DFT (r2SCAN) run on L12 Pd3Sn in Pm-3m, +2.4% biaxial strain in the (001) plane finished: volume = 16.3 Å³ per atom; vs observed: unstrained Pd3Sn (Pm-3m): volume 15.71 Å³/atom (diffraction)